formula; symmetry; system; theory; remark; result; experimental value
monoclinic bismuth tetroxide; C2/c, monoclinic; -1.6% strain applied along the [100] axis; PBEsol; -; "strain-induced change in total energy 1.645 meV per atom; applied uniaxial stress (σ > 0 for tension) -2.340 GPa"; -
orthorhombic intermetallic MgScPt; Cmcm, orthorhombic; (001)-plane biaxial strain: -4.5%; PBEsol; without LO-TO splitting; top zone-centre optical mode 353 cm^-1; -
orthorhombic intermetallic Y2Ru2Ga; Immm, orthorhombic; -; PBEsol; -; Debye temperature from elastic constants 273.0 K; -
tetragonal Ge1 N4 Sc2 Zn1; I-4, tetragonal; -; HSE06; -; calculated E_gap 4.0 eV; -
γ-GaSe; R3m; -; HSE06+D3; -; mean atomic volume 25 A^3/atom; GaSe (P63/mmc): volume = 24.24 Å³/atom (diffraction)
tetragonal strontium molybdenum sulfide (SrMoS4); I41/a, tetragonal; -; DD-r2SCANH; -; calculated minimum direct band gap 1.958 eV; -
monoclinic Ge1 I2 Sr4 Te1; P2/m, monoclinic; -; optB88-vdW; -; mean atomic volume 39 A^3/atom; -
rhombohedral potassium silver fluoride (KAgF6); R-3m, rhombohedral; -; PET-MAD-S 1.6+D3(BJ) (machine-learned potential); -; "G_Hill 15.68 GPa; E_VRH 39.25 GPa; elastic stiffness constant C11 47.61 GPa; elastic stiffness constant C12 19.61 GPa; elastic stiffness constant C13 11.59 GPa; elastic stiffness constant C33 56.44 GPa"; -
tetragonal intermetallic WRu2Ni; P4/mmm, tetragonal; -; AM05; -; lowest zone-centre optic mode frequency (negative when imaginary) 110.8 cm^-1; -
hexagonal Pb1 S1 Te1; P63mc, hexagonal; in the SnSTe lattice; rev-vdW-DF2; -; calculated E_gap 0.0 eV; -
rhombohedral intermetallic LaPdGaSn; R3m, rhombohedral; in the LaPdGaAl lattice; LDA; -; "DOS within ~0.2 eV of EF 0.521 states/eV per atom; average band velocity magnitude at EF 4.973 10⁵ m/s"; -
triclinic copper(II) tungstate; P-1, triclinic; -; PBEsol+SOC; not the ground state; net magnetic moment μ 0.2 Bohr magnetons per atom; -